bismuth manganite (space group R3m); PET-OMat-S (machine-learned potential); mean atomic volume 13.3 A^3/atom
In2GaAlSe6 (space group P-6m2); GGA-PBEsol; mean atomic volume 24.3 A^3/atom
AlB2-type vanadium diboride, -1% (0001) biaxial strain; r²SCAN; mean atomic volume 7.7 A^3/atom; vs experiment: unstrained VB2 (P6/mmm): volume 7.82 Å³/atom (diffraction)
ZrMoO6 (space group Pmm2), -3% (100) biaxial strain; PET-OMAD-S (machine-learned potential); mean atomic volume 14.6 A^3/atom
InB3N4 (space group Imm2), at 3 GPa; rVV10; mean atomic volume 11.4 A^3/atom
ZnIn2 (space group I4/mcm), +0.8% strain applied along the [001] axis; AM05; mean atomic volume 21.7 A^3/atom
In2Ga5AlN8 (space group Cm); GFN1-xTB (tight binding); mean atomic volume 13.8 A^3/atom
Ba2TiVO6 (space group P4/mmm); r²SCAN; mean atomic volume 12.5 A^3/atom
Ta3VC4 (space group Pmmm); GGA-PBEsol; mean atomic volume 10.5 A^3/atom
CoNi2Fe2 (space group I4/mmm); MACE-MPA-0 (machine-learned potential); mean atomic volume 11.5 A^3/atom
ordered MoSe0.5Te1.5 (space group Pm), +2% (001) biaxial strain; rev-vdW-DF2; mean atomic volume 24.7 A^3/atom
MoPt5 (space group Cm), +3% (001) biaxial strain; MACE-MPA-0 (machine-learned potential); mean atomic volume 16.0 A^3/atom
ordered ZnSe0.8Te0.2 (space group I-4m2); Stillinger-Weber (force field); mean atomic volume 24.0 A^3/atom
iron (space group Fm-3m); PW91; mean atomic volume 10.3 A^3/atom; vs experiment: volume 11.58 Å³/atom (diffraction)
ZnTe (space group F-43m), +1% biaxial strain in the (110) plane; bond-order (force field); mean atomic volume 27.7 A^3/atom; vs experiment: unstrained ZnTe (F-43m): volume 28.22 Å³/atom (diffraction)
CaPbZr2O6 (space group Pmm2); r²SCAN; mean atomic volume 14.4 A^3/atom